Calculated properties

1. Ag2O3 in Fdd2, +3.38% shear strain between [010] and [001]: HSE06 hybrid DFT theoretical smallest direct gap 2.023 eV, total energy per atom referenced to zero strain 2.550 meV/atom, shearing stress 1.905 GPa
2. C8H7SbTe2 in P21: DFT-LDA theoretical smallest direct gap 0.647 eV
3. Sc4AsSe3 in Cmmm, -1.5% uniaxial strain along [010]: r2SCAN meta-GGA theoretical band gap Eg 0.0 eV
4. hexagonal Hf₆CrSn₂ in P-62m, #189: r2SCAN+rVV10 theoretical band gap Eg 0.0 eV
5. Ba2In2O5 in Ima2: HLE17 (remark: doubtful) orientationally averaged effective hole mass (harmonic average) 0.924 m₀
6. monoclinic Cu₄HfZrSe₆ in Pm, #6, -0.8% [010] uniaxial strain: r2SCAN+D3(BJ) longest Se–neighbour distance in the first coordination sphere 2.781 Å, average transverse strain 0.216 %
7. stannite Cu₂CdSnS₄ in I-42m, #121, +0.5% [100] uniaxial strain: MACE-MPA-0+D3(BJ) (machine-learned potential) atomic volume 21 Å³/atom
8. tetragonal Hf₂MnAu₉ in P4/mmm, #123, lattice fixed to that of Nb₂MnAu₉: PET-OMat-S (machine-learned potential) B0 143 GPa
9. Li2PbO3 in Cmc21: PBEsol+D3(BJ) theoretical band gap Eg 1.1 eV
10. orthorhombic HfPb₂ in Cmcm, #63: r2SCAN meta-GGA atomic volume 25 Å³/atom
11. orthorhombic HfRh in Pmma, #51, lattice fixed to that of NbRh: SOGGA DOS near EF (about ±0.4 eV) 0.664 states/eV per atom
12. wurtzite BP in P6₃mc, #186, +6.75% [1-100]/[11-20] shear strain: HSE06 hybrid DFT me* 0.31 m₀ [experiment: unstrained BP (zincblende, F-43m): electron mass 0.67 m_e (300 K)]
13. triclinic Ir₈Te₅S₇ in P1, #1, (001) biaxial strain, ε = +2.4%: r2SCAN meta-GGA (remark: doubtful: the gap is so narrow that the bands may be crossed or inverted) theoretical band gap Eg 0.0 eV
14. A15 V3Si in Pm-3n, +2.25% shear strain between [110] and [001]: PBEsol+DMFT maximum dynamically screened moment of a d shell in the paramagnetic state 0.309 μ_B, maximum equal-time d-shell moment 1.874 μ_B, mass enhancement factor 1.301
15. tetragonal VRuCoCd in P4mm, #99: r2SCAN meta-GGA (remark: doubtful) average Fermi velocity 2.441 10⁵ m/s
16. rhombohedral TiV₃C₃ in R3m, #160, (0001) biaxial strain, ε = -3%: r2SCAN meta-GGA atomic volume 10 Å³/atom
17. orthorhombic Sn₃CdO₄ in Amm2, #38, lattice fixed to that of Sn₃ZnO₄: rVV10 DOS near EF (about ±0.2 eV) 0.048 states/eV per atom
18. trirutile MgBi₂O₆: r2SCAN meta-GGA median of the energy distribution of optical transitions 4.728 eV
19. ilmenite-type ZnSnO₃ in R-3, #148, pressure: 10 GPa: HSE06 hybrid DFT atomic volume 11 Å³/atom
20. tetragonal MnFe₂Sn in P4/mmm, #123: HSE06 hybrid DFT net magnetization 1.1 μB/atom [experiment: MnFe2Sn (P63/mmc): saturation moment per atom 1.468 μB (polycrystal, 10 K)]
21. tetragonal MgZnSiAl₂ in I4mm, #107: r2SCAN meta-GGA reflectance at 589 nm 54.77 %, real part of the complex refractive index at 589 nm 5.446, k at 589 nm 2.572, k at 193 nm 2.290
22. trigonal Sn₃HfS₃Se₅ in P3m1, #156, (0001) biaxial strain, ε = -2%: HSE06 hybrid DFT theoretical band gap Eg 1.0 eV
23. Ga6AlP3As4 in Imm2: HSE06 hybrid DFT theoretical band gap Eg 2.1 eV
24. tetragonal Sn₄NO in I4₁md, #109: optB86b-vdW theoretical band gap Eg 0.0 eV